First-principles data

Task: estimate the DFT-PBE result for SnSi5C4Ge2 (P3m1).
Answer: lattice parameter a 3.410 Å and unit cell dimension c 17.48 Å

Task: estimate the DFT-PBEsol result for a neutral missing Ge atom in zincblende SiGe (F-43m) (32-atom simulation cell).
Answer: average nearest-neighbor outward relaxation at the defect site -0.280 Å and maximum host-atom displacement Δr_max 0.280 Å

Q: What does revTPSS give for Pd5InP (P4/mmm)?
A: The density of states within about 0.4 eV of the Fermi energy is 0.214 states/eV per atom.

Task: estimate the HSE06@PBE result for diamond cubic Si (Fd-3m).
Answer: calculated energy gap 1.18 eV
In the lab, it shows a band gap of 1.1 eV (crystalline).

Q: What does SevenNet-0 (machine-learned potential) give for Br on the Te site (3-fold site) in PbSb2Te4 (R-3m) (site fraction 1/16) (remark: doubtful: it includes the strain energy of another functional's geometry)?
A: The ΔE_sub is -0.69 eV.

Q: What does DFT-PBE give for a (110)-oriented surface of zincblende gallium nitride (F-43m) (6.4 Å slab)?
A: The calculated direct gap E_g,dir is 1.874 eV.
Measurements on bulk GaN (zinc-blende, F-43m) find a band gap of 3.27 eV (approximate value).

Q: What does DFT-PBE give for D022 VPt3?
A: The density of states within about 0.2 eV of the Fermi energy is 0.913 states/eV per atom, the Fermi-surface average of v_F is 3.158 10⁵ m/s, the spin polarisation near the Fermi level is 30.45 % and the maximum local spin moment is 0.624 μ_B.
Experimentally, VPt3 (phase not stated) has an ordered moment of 1 μB (for V, 1.7 K, atomically ordered).

Task: estimate the DFT-PBEsol result for MgZnO2 (P4/mmm).
Answer: mean high-frequency relative permittivity 4.275 and n_∞ (orientational average) 2.068

Q: What does DFT-PBE give for Si2CSn (R3m)?
A: The lattice parameter a is 3.722 Å and the unit cell dimension c is 18.39 Å.

Q: What does WC give for MgZnCl4 (C2/m) (remark: doubtful)?
A: The directionally averaged hole effective mass (harmonic mean) is 1.335 m_0.

Task: estimate the DFT-PBEsol result for a neutral missing Sb atom in TiGeSb (P4/nmm) (24-atom simulation cell).
Answer: average nearest-neighbor outward relaxation at the defect site 0.004 Å and maximum host-atom displacement Δr_max 0.062 Å

Task: estimate the PET-OMAD-S (machine-learned potential) result for a (11-20)-oriented surface of silver antimony telluride (AgSbTe2) (R-3m) (6.4 Å slab).
Answer: surface energy 0.50 J/m^2

Q: What does DFT-PBEsol give for the (11-20) surface of Cd2SSe (R3m) (4.2 Å film)?
A: The calculated energy gap is 1.98 eV.

Task: estimate the DFT (r2SCAN) result for a neutral missing O atom (site 2 of 2) in byströmite (magnesium antimonate) (36-site supercell, all Δμ = 0 relative to the elemental phases).
Answer: ΔE_f 4.18 eV

Task: estimate the bond-order (force field) result for zincblende cadmium telluride.
Answer: average volume per atom 34.1 A^3/atom
When it is measured, the volume is 34.01 Å³/atom (diffraction).

Task: estimate the PET-OMat-S (machine-learned potential) result for a (010)-oriented surface of MgCd2ZnTe4 (Cm) (6.9 Å slab).
Answer: surface energy 0.24 J/m^2